Simulation summary

crystal	symmetry	method	remark	volume [Å³ per atom]	measured
alpha-cristobalite SiO2	P41212	DFT-PBEsol	-	12.7	volume 14.40 Å³/atom (338 K, diffraction)
Co2Cu	P-3m1, #164	DFT-PBEsol	-	10.7	-
Na3PN2O6	Imm2	DFT-PBEsol	-	14.1	-
PtMn	P4/mmm	DFT-PBEsol	not the ground state	14.5	volume 14.66 Å³/atom (diffraction)